First-principles data

LDA gives a neutral Li vacancy (6-fold site) in Li4NI (R-3m) (24-atom cell) a largest spin moment on one atom of 0.384 μB.

LDA gives a neutral Ag vacancy in rock-salt AgCl (Fm-3m) (32-atom cell) a calculated widest gap near the Fermi level of 0.793 eV and a calculated gap between filled and empty levels of 0.000 eV. When undoped AgCl (Fm-3m) is measured, the band gap is 3.2 eV (298 K).

PBE predicts that the (11-20) surface of CaHfO2F2 (R3m) (3.7 Å film) has a surface energy of 0.6 J/m2.

HSE06@PBE predicts that the (10$\bar{1}$1) surface plane of rhombohedral GaAlO$_{3}$ (R$\bar{3}$, no. 148) (16.1 Å film) has a calculated band gap of 4.6 eV. In experiments on GaAlO3 (alloy, R-3c), the band gap is 6.45 eV (film, XPS energy-loss onset).

LDA gives a selenium substitutional on phosphorus in cubic BaPtP (P2$_{1}$3, no. 198) (1 in 16) a lattice constant a of 6.469 Å, a mean distance from the doped site to its 3 nearest neighbours of 2.528 Å and a change in volume per atom of 0.722 %.

r2SCAN predicts that BaSrTi2O6 (I4mm) (remark: doubtful: the cell and its end members may not have kept one structure) has an energy of mixing from BaTiO3 and SrTiO3 in the P4mm structure of 9.020 meV/atom.

SCAN predicts that neutral antisite molybdenum on the titanium sublattice in cubic TiMoNi$_{4}$ (F$\bar{4}$3m, no. 216) (24-atom cell) has a density of states within about 0.4 eV of the Fermi level of 1.015 states/eV per atom, a spin polarisation near the Fermi level of 5.96 %, a net spin moment of the cell of 8.684 μB and a largest spin moment on one atom of 0.744 μB.

PBEsol+D3(BJ) gives a sheet of rhombohedral BiSbSTe$_{2}$ (R3m, no. 160) (1 layer) (remark: doubtful) an electron affinity of 3.9 eV.